Ba2SrTi2O7 in I4/mmm was studied in HSE06, where its calculated energy band gap equals 3.48 eV.
YIn3N4 in Cm was studied in HSE06, where its calculated energy band gap equals 1.31 eV.
K2NaInAs2 in Ibam was studied in HSE06, where its calculated energy band gap equals 1.32 eV.
When BiNbO4 (Pnna) is measured, the band gap is 3.08 eV (powder, diffuse reflectance). Within r2SCAN, alpha-BiNbO4 is found to have a calculated energy band gap of 3.47 eV.
Within HSE06, Ba3NiO4 in R-3 is found to have a calculated energy band gap of 3.51 eV.
Within HSE06, CaMgO2 in P-4m2 is found to have a calculated energy band gap of 4.35 eV.
ordered HgSn0.5Ge0.5P2 in I-4 was studied in r²SCANh, where its calculated energy band gap equals 0.68 eV.
Within HSE06, Li2MgGeTe4 in I-42m is found to have a calculated energy band gap of 1.69 eV.
α-KNO3 was studied in HSE06+D3, where its calculated energy band gap equals 5.10 eV.
Rb2HgSnSe4 in I-42m was studied in TASK, where its calculated energy band gap equals 2.44 eV.
Within optB86b-vdW, CdGeO3 ilmenite in R-3 is found to have a calculated energy band gap of 1.59 eV.
Experiment gives SnWO4 (Pnna) a band gap of 1.7 eV (α (orthorhombic), indirect, approximate). alpha-SnWO4 was studied in TASK, where its calculated energy band gap equals 1.86 eV.